First-principles data

According to vdW-DF-cx, rhombohedral antimony telluride (Sb$_2$Te$_3$) (No. 166) has a mean atomic volume of 33 Å³ per atom. When Sb2Te3 (R-3m) is measured, the volume is 31.97 Å³/atom (302 K, diffraction).

According to GGA-PBE, tetragonal aluminum phosphate (AlPO$_4$) (No. 82) has a lowest zone-center optical phonon frequency (negative if imaginary) of 109.8 cm^-1.